TiTaO4 (space group Cmmm), at 5 GPa by DFT (PBEsol) → N(E) within ~0.2 eV of EF 0.564 states/eV per atom, spin polarisation in the vicinity of the Fermi level 22.74 %, maximum site-projected spin moment 0.235 μB
ordered Si0.5Ge0.5 (space group P3m1, trigonal) by GW (G0W0 from PBE) → calculated direct gap Eg,dir 1.473 eV
CsLaSb2O7 (space group P4/mmm, tetragonal) by DFT (r2SCAN) → density 5.983 g/cc, avg. NN distance rNN 2.131 Å, lattice constant a 3.934 Å, c lattice constant 11.25 Å, average Sb-site bond length (5 nearest neighbors) 1.988 Å
Ti2HfCN2 (space group I4/mmm, tetragonal) by DFT (PBE) → N(E) within ~0.2 eV of EF 0.377 states/eV per atom
lutetium iron boride (Lu2FeB4) (space group Ibam, orthorhombic) by DFT (PBE) → total magnetic moment per atom 0.25 Bohr magnetons per atom
tantalum tungsten molybdenum selenide (TaW2MoSe8) (space group P3m1, trigonal), -3.6% (0001) biaxial strain by PBE+D3(BJ) → N(E) within ~0.4 eV of EF 0.252 states/eV per atom, strain energy Es 39.17 meV atom⁻¹, average of the two in-plane principal stresses (tension taken as positive) -8.955 GPa
lithium thallium zinc hydride (LiTlZn2H6) (space group P4/mmm, tetragonal), under 5 GPa pressure by DFT-LDA → calculated band gap 0.00 eV
ordered Ga0.5Al1.5O3 (space group R3, rhombohedral), uniaxial ε_[0001] = +3%, ε⊥ = 0 by PET-MAD-S 1.6 (machine-learned potential) → strain energy Es 10.57 meV atom⁻¹, uniaxial stress (+ tensile, − compressive) 12.51 GPa
lead scandium telluride (PbSc2Te4) (space group R-3m, rhombohedral) by r2SCAN+rVV10 (remark: without LO-TO splitting) → highest phonon wavenumber at q = 0 (without LO–TO splitting) 240 cm^-1
GaN5O14 (space group I-4, tetragonal), under 3 GPa pressure by r2SCAN+D3(BJ) → lattice constant a 8.615 Å, c lattice constant 5.719 Å, density 2.846 g/cc, avg. NN distance rNN 1.265 Å, minimum first-shell coordination distance d_min of O 1.133 Å, maximum distance from O to its first-shell neighbors 1.340 Å; vs expt.: GaN5O14 (I-4) at ambient pressure: a = 9.277, c = 6.115 Å (single crystal, 298 K, single-crystal X-ray diffraction)
hexagonal close-packed nickel by revPBE → lowest zone-center optical phonon frequency (negative if imaginary) 110.0 cm^-1
HfTiS2Se2, sheet, +1% uniaxial strain along a shortest lattice vector by DFT (r2SCAN) → in-plane strain perpendicular to the loading direction -0.210 %
ordered In0.5Ga0.5Te (space group P4/ncc, tetragonal) by PET-MAD-S 1.6 (machine-learned potential) (remark: doubtful: it includes the strain energy of another functional's geometry) → total-energy difference E − E_P3m1 86.35 meV atom⁻¹
NiTi (space group P4/mmm) by DFT (r2SCAN) → N(E) within ~0.2 eV of EF 1.295 states/eV per atom, average Fermi velocity 3.402 10⁵ m/s, total energy with respect to the CsCl structure type 22.65 meV atom⁻¹
cesium iron manganese oxide (Cs5Fe2MnO6) (space group I-42d, tetragonal) by DFT (r2SCAN) → total magnetic moment per atom 0.86 Bohr magnetons per atom
Li2Co3SbO8 (space group R-3m) by PBE+U → ΔEf -1.76 eV atom⁻¹